Computed values

When Mo₂SiO₇ [P2] is calculated with r²SCAN+rVV10 (remark: the magnetic order is undecided), the largest local moment is 0.47 μB, the volume magnetization μ0M is 0.03 T, the absolute DOS spin polarization at EF is 41 % and the lowest energy among non-FM spin configurations, referenced to FM is 2 meV per magnetic atom.
When PdCoGe [Cmcm] is calculated with r2SCAN, the largest local moment is 1.65 μB and the lowest energy among non-FM spin configurations, referenced to FM is -56 meV per magnetic atom.
We ran r²SCAN+U+rVV10 on CoSbF₆ [R3] and found that its largest local moment is 2.57 μB, its volume magnetization μ0M is 0.00 T and its lowest energy among non-FM spin configurations, referenced to FM is -10 meV per magnetic atom.
When Cu₃K₂O₄ [C2/m] is calculated with r²SCANh, the largest local moment is 0.65 μB, the volume magnetization μ0M is 0.00 T and the lowest energy among non-FM spin configurations, referenced to FM is -10 meV per magnetic atom.
We ran r2SCAN on MnMg₂ [P4/nmm] and found that its largest local moment is 3.81 μB, its volume magnetization μ0M is 0.00 T, its absolute DOS spin polarization at EF is 0.00 % and its lowest energy among non-FM spin configurations, referenced to FM is -56.4 meV per magnetic atom.
We ran r²SCAN+rVV10 on SbCNS3F6 [P-1] (remark: the magnetic order is undecided) and found that its largest local moment is 0.20 μB and its volume magnetization μ0M is 0.06 T.
We ran r2SCAN on CaNdNi6 [R3m] (remark: 4f moments left out; the magnetic order is undecided) and found that its largest local moment is 0.49 μB.
When LaMgNiN3 [P21/m] is calculated with r2SCAN (remark: the magnetic order is undecided), the largest local moment is 0.75 μB, the volume magnetization μ0M is 0.11 T, the absolute DOS spin polarization at EF is 99 % and the lowest energy among non-FM spin configurations, referenced to FM is 0.0 meV per magnetic atom.
We ran r2SCAN on ordered HfNbMn₃Ga₀.₅Al₀.₅ [P-3m1] and found that its largest local moment is 3.03 μB, its volume magnetization μ0M is 0.00 T, its absolute DOS spin polarization at EF is 0.00 % and its lowest energy among non-FM spin configurations, referenced to FM is -118 meV per magnetic atom.
When HfTi3O5 [C2] is calculated with r²SCAN+U (remark: the magnetic order is undecided), the largest local moment is 1.05 μB, the volume magnetization μ0M is 0.07 T and the absolute DOS spin polarization at EF is 36 %.
We ran r²SCAN+rVV10 on K4Cu2(O2)(OH)6·10H2O [P-1] and found that its largest local moment is 0.62 μB, its volume magnetization μ0M is 0.00 T and its lowest energy among non-FM spin configurations, referenced to FM is -22.8 meV per magnetic atom.
We ran r2SCAN on V₂ScGe [Pmmm] and found that its largest local moment is 1.58 μB, its volume magnetization μ0M is 0.02 T and its absolute DOS spin polarization at EF is 2 %.
We ran r2SCAN on GaMn₄Ge [P-6m2] and found that its largest local moment is 3.70 μB, its volume magnetization μ0M is 0.00 T, its absolute DOS spin polarization at EF is 0.00 % and its lowest energy among non-FM spin configurations, referenced to FM is -54 meV per magnetic atom.
When NiFe₃N [Pm-3m] is calculated with r2SCAN, the largest local moment is 2.57 μB, the volume magnetization μ0M is 1.94 T, the absolute DOS spin polarization at EF is 72 % and the lowest energy among non-FM spin configurations, referenced to FM is 102 meV per magnetic atom. In the lab, it shows a saturation moment per atom of 1.43 μB (powder).
When Fe2Ni2Ir [C2/m] is calculated with r2SCAN, the largest local moment is 3.22 μB, the volume magnetization μ0M is 1.64 T and the absolute DOS spin polarization at EF is 55 %.
We ran r2SCAN on ReFe16Al34 [I4/m] and found that its largest local moment is 0.96 μB, its volume magnetization μ0M is 0.00 T, its absolute DOS spin polarization at EF is 0.00 % and its lowest energy among non-FM spin configurations, referenced to FM is -16 meV per magnetic atom.